Computed values

AlAuI4 (I-4, no. 82); LDA; volume 35.2 Å³ per atom
Sn2Pb2SeSTe2 (P2/m, no. 10); PET-OMat-S (machine-learned potential); volume 30.8 Å³ per atom
LaCuIn2Si (Imm2); PBEsol; volume 21.3 Å³ per atom
SnMgLi2Se4 (P2/m, no. 10); vdW-DF2; volume 23.5 Å³ per atom
In2Al2NP3 (Pmm2), +1.5% uniaxial strain along [010]; r2SCAN+SOC; volume 20.1 Å³ per atom
cinnabar (HgS) (P3221), +1.5% uniaxial strain along [0001]; r2SCAN+D3(BJ); volume 24.3 Å³ per atom [lab value: unstrained HgS (P3221): volume = 23.55 Å³/atom (diffraction)]
BiBa2Li2As (P-6m2, no. 187); LDA; volume 28.4 Å³ per atom
BSeCl (Amm2); r2SCAN+D3(BJ); volume 24.4 Å³ per atom
AgNO3 (R-3c); HSE06; volume 13.9 Å³ per atom [lab value: AgNO3 (Pbca): volume = 12.97 Å³/atom (diffraction)]
PdTi (P4/nmm, no. 129); PET-OMat-S (machine-learned potential); volume 16.0 Å³ per atom [lab value: PdTi (Pm-3m): volume = 16.08 Å³/atom (diffraction)]
Co2VTiP2 (P-4m2, no. 115); r2SCAN+rVV10; volume 12.9 Å³ per atom
Al2In4PSb5 (P3m1, no. 156); PET-OMat-S (machine-learned potential); volume 32.6 Å³ per atom
AlGaAsSb (R3m, no. 160), -2% biaxial strain parallel to (0001); PET-OMat-S (machine-learned potential); volume 26.2 Å³ per atom
Ba2RhPd (R3m); PET-OMAD-S (machine-learned potential); volume 37.1 Å³ per atom
LuHBr2 (P6_3/mmc, no. 194); LDA+U; volume 19.6 Å³ per atom
Al2GaN3 (C222, no. 21); PET-OMAD-S (machine-learned potential); volume 10.8 Å³ per atom
Sn2Ag (Fm-3m, no. 225); PBEsol+D3(BJ); volume 23.8 Å³ per atom
CaLaPt (Cmcm); r2SCAN+rVV10; volume 30.9 Å³ per atom
ZrAl2O5 (Cmcm, no. 63); r2SCAN+D3(BJ); volume 11.1 Å³ per atom
GaCoPdSc (F-43m, no. 216); r²SCAN (remark: not the ground state); volume 14.8 Å³ per atom
Na5PS (P4/mmm, no. 123); BEEF-vdW; volume 22.5 Å³ per atom
LiO (C2/m, no. 12), -3.6% [010] uniaxial strain; LDA; volume 8.5 Å³ per atom [lab value: unstrained LiO (P63/mmc): volume = 8.37 Å³/atom (diffraction)]
ZrTeS4 (C2/m, no. 12); rev-vdW-DF2; volume 23.6 Å³ per atom
GaZn3 (I4/mmm, no. 139); PBEsol; volume 14.9 Å³ per atom
LiZrRuP (F-43m); HSE06; volume 13.8 Å³ per atom
TiSc2SiC (P4/mmm, no. 123); r²SCAN; volume 16.1 Å³ per atom
HgMg3Te4 (P-43m, no. 215), +1.5% [001] uniaxial strain; r²SCAN; volume 34.3 Å³ per atom
ZrAg5 (P4/mmm); PBEsol; volume 17.4 Å³ per atom
NiCoZrHf (Amm2, no. 38); r2SCAN-L; volume 16.1 Å³ per atom
δ′-NbN (P6_3/mmc, no. 194), -1.6% [0001] uniaxial strain; r²SCAN; volume 10.6 Å³ per atom [lab value: unstrained NbN (P63/mmc): volume = 10.55 Å³/atom (diffraction)]
Zn2Be2S3Te (Amm2, no. 38), P = 4 GPa; PET-OMat-S (machine-learned potential); volume 18.3 Å³ per atom
cotunnite HfO2 (Pnma); HSE06; volume 9.9 Å³ per atom [lab value: HfO2 (P21/c): volume = 11.53 Å³/atom (diffraction)]